Simulation summary

Compound  Space group  System  Method  Remark  Result  observed
ordered In0.4Al0.6Sb  R3m  -  PBEsol  -  calculated lowest direct band-gap energy E_dir 0.547 eV  -
CaFe2Si2  I4/mmm  uniaxial [100] strain of -2%  SCAN+rVV10  -  net spin moment 0.78 Bohr magnetons per atom  -
YZn2  P-62m  -  HSE06  -  heat of formation -0.39 eV/atom  YZn2 (Imma): formation enthalpy -143.8 kJ/mol (powder, 298 K, zinc vapour pressure by dew point)
HfZrW2V4Ge4  I4mm  -  LDA  -  heat of formation -0.38 eV/atom  -
BaAgBiSe3  P21/m  -  PBEsol+D3  doubtful: it includes the strain energy of another functional's geometry  heat of formation -0.87 eV/atom  -
V6IrCo  Pm-3  -  HISS  -  N(E) within ~0.2 eV of E_F 0.246 states/eV per atom  -
HfCuAl2  P4/mmm  -  PET-OMat-S (machine-learned potential)  -  heat of formation -0.35 eV/atom  -
In2Al2N3As  Cmm2  -  HSE06  without LO-TO splitting  maximum zone-center phonon frequency (no LO-TO splitting) 616 cm-1  -
SrZn2O3  Immm  -  vdW-DF2  -  calculated band gap E_g 1.30 eV  -
MgHg2Zn3Se6  P3m1  -  optPBE-vdW  -  heat of formation -0.59 eV/atom  -
Mn2NiAl3  P4/mmm  -  r2SCAN  doubtful  Hill-averaged shear modulus G_H 88.04 GPa; VRH-averaged elastic modulus E 212.9 GPa; elastic stiffness coefficient c11 242.0 GPa; elastic stiffness coefficient c12 34.98 GPa; elastic stiffness coefficient c13 96.60 GPa; elastic stiffness coefficient c33 160.9 GPa  -
Sr3Mg2Cu2As4  P-3m1  -  LDA+SOC  -  lowest optical phonon frequency at Γ (imaginary shown as negative) 57.20 cm-1  -
SnB2TiS6  R-3  (0001)-plane biaxial strain: +1%  PET-OMat-S (machine-learned potential)  -  lowest optical phonon frequency at Γ (imaginary shown as negative) 39.27 cm-1  -
CdHg2Mn2O5  R3m  -  CHGNet 0.3.0 (machine-learned potential)  -  lowest optical phonon frequency at Γ (imaginary shown as negative) 25.19 cm-1  -
Ti3Pt  Pm-3n  applied [001]–[110] shear of +4.5%  PBEsol  -  lowest optical phonon frequency at Γ (imaginary shown as negative) 113.9 cm-1  -
WRuAl2  Ama2  -  r2SCAN+D3(BJ)-ATM  -  average volume per atom 14.4 A^3/atom  -
CsAuMgTe2  Cmme  (010)-plane biaxial strain: -1.5%  HSE06  -  lattice parameter a 6.890 Å; unit cell dimension b 15.64 Å; lattice parameter c 6.739 Å; density 5.574 g/cm³; mean nearest-neighbour distance 2.912 Å; shortest center-to-vertex distance in the Te coordination polyhedron 2.594 Å  -
Zr2MoAg  P4/mmm  -  PBEsol  -  average volume per atom 18.8 A^3/atom  -
MoRu3  Pmm2  -  r2SCAN  -  bulk resistivity at room temperature 16.8 uOhm cm  -
BaIn2O4  P6322  -  mBJ  -  calculated band gap E_g 3.26 eV  BaIn2O4 (monoclinic, P21/c): band gap 2.8 eV (powder, diffuse reflectance)
CuAg3  P-6m2  -  LDA  -  lowest optical phonon frequency at Γ (imaginary shown as negative) 59.86 cm-1  -
In2GaAl2Sb5  I-4m2  -  PET-MAD-S 1.6 (machine-learned potential)  -  lowest optical phonon frequency at Γ (imaginary shown as negative) 38.82 cm-1; κ_l,avg (300 K) 12.50 W m-1 K-1; κ_lat ⊥ c at 300 K 14.83 W m-1 K-1; lattice thermal conductivity (κ_xx + κ_yy + κ_zz)/3 at 300 K with one isotope per element 12.61 W m-1 K-1  -
BaSrCrTaO6  F-43m  -  HSE06  not the ground state  lattice parameter a 7.963 Å; density 7.286 g/cm³; mean nearest-neighbour distance 2.151 Å; shortest center-to-vertex distance in the O coordination polyhedron 1.983 Å; maximum first-shell O–neighbour separation r_max 1.999 Å  -
GaBiS3  P21/m  -  HSE06  -  calculated band gap E_g 1.76 eV  -
Cu2HgSiSe4  I-42m  -  PBEsol  -  average volume per atom 22.0 A^3/atom  -
LuTaS4  C2/c  +1.5% uniaxial strain along [001], other dimensions held  HSE06  -  mean nearest-neighbour distance 2.430 Å; shortest center-to-vertex distance in the Lu coordination polyhedron 2.689 Å; maximum first-shell Lu–neighbour separation r_max 2.877 Å  -
Cs3Bi2Br9  P-3m1  (0001)-plane biaxial strain: +1.5%  DD-r2SCANH  -  calculated lowest direct band-gap energy E_dir 4.370 eV  unstrained Cs3Bi2Br9 (trigonal layered perovskite derivative, P-3m1): optical gap 2.6 eV (powder, UV-vis diffuse reflectance)
HfGa2Al  I4/mmm  fixed TaGa2Al cell  TM  -  N(E) within ~0.2 eV of E_F 0.265 states/eV per atom; mean Fermi velocity ⟨v_F⟩ 7.375 10⁵ m/s  -
Zr3SiSe  Cmcm  -  HSE06  without LO-TO splitting  maximum zone-center phonon frequency (no LO-TO splitting) 359 cm-1  -
AgAuAl2Se4  I-4  -  HSE06  -  average volume per atom 24.5 A^3/atom  -
CdIn2GeO6  R3  -  rMS-RPBEl  doubtful  directional harmonic mean hole mass ⟨1/m_h*⟩⁻¹ 2.067 m_0  -
Pd2Cu2Zn  I4/mmm  -  r2SCAN-L  -  average volume per atom 13.5 A^3/atom  -